Simulation summary

With MACE-MPA-0+D3(BJ) (machine-learned potential), we obtain for orthorhombic MgZnGeO4 (space group Imma, orthorhombic) a Hill-averaged shear modulus G_H of 70.53 GPa, an E_VRH of 182.8 GPa, a highest Gamma-point phonon wavenumber of the calculated cell of 658.8 cm⁻¹, a ν_H of 0.296, an aggregate compressional wave velocity V_P of 6.907 km/s and a S-wave velocity of the polycrystalline material of 3.718 km/s.
Calculations on hexagonal Sc4AlC2Sb (space group P-6m2, hexagonal) with MACE-MPA-0 (machine-learned potential) (remark: without LO-TO splitting) yield a top zone-centre optical mode of 451 cm⁻¹.
With HSE, we obtain for monoclinic CdSiGeO5 (space group C2/c, monoclinic) a calculated direct band gap of 3.977 eV.
Calculations on GaAlBAs3 (space group P3m1) (-3% biaxial strain in the (0001) plane) with SevenNet-0 (machine-learned potential) yield a ΔE vs. the undeformed cell of 14.91 meV per atom and an average in-plane stress (σ_xx + σ_yy)/2 (tensile > 0) of -4.017 GPa.
With r²SCAN, we obtain for trigonal RbScZnBr6 (space group P312, trigonal) an atomic volume of 34.7 Å^3/atom.
Calculations on monoclinic NiCo5 (space group P2/m, monoclinic) with BEEF-vdW (remark: doubtful: it includes the strain energy of another functional's geometry) yield a formation energy of 0.02 eV per atom.
In the lab, MgO (Fm-3m) shows a volume of 9.34 Å³/atom (diffraction). With DFT-LDA, we obtain for NiAs-type MgO (space group P63/mmc, hexagonal) an atomic volume of 9.2 Å^3/atom.
Calculations on hexagonal Zr5AlC2 (space group P-6m2, hexagonal) with GGA-PBEsol (remark: without LO-TO splitting) yield a top zone-centre optical mode of 573 cm⁻¹.
With LAK, we obtain for Ga6P3As2Sb (space group P3m1) a calculated energy gap of 0.17 eV.
Calculations on tetragonal SrCuTeF (space group P4/nmm, tetragonal) with GGA-PBEsol yield an atomic volume of 20.0 Å^3/atom.
Calculations on tetragonal AlRh (space group I41/amd, tetragonal) with HSE yield a density of electronic states g(E) within roughly 0.2 eV on either side of the Fermi level of 0.666 states/eV per atom and an average v_F of 4.902 10⁵ m/s.
With r²SCAN, we obtain for orthorhombic Mg2ZnCdPt2O8 (space group Imm2, orthorhombic) a lowest zone-centre optic mode frequency (negative when imaginary) of 113.8 cm⁻¹.
Calculations on tetragonal Nb2Pt (space group I4/mcm, tetragonal) with PET-MAD-S 1.6 (machine-learned potential) yield a K_0 of 220 GPa.
With GGA-PBEsol, we obtain for hexagonal AsTeF (space group P63mc, hexagonal) an atomic volume of 21.4 Å^3/atom.
Calculations on HfAu2 (space group I4/mmm) with HSE yield a formation energy of -0.57 eV per atom.
With LAK, we obtain for tetragonal Sr2Ni3P4 (space group P-4m2, tetragonal) a density of electronic states g(E) within roughly 0.2 eV on either side of the Fermi level of 0.503 states/eV per atom.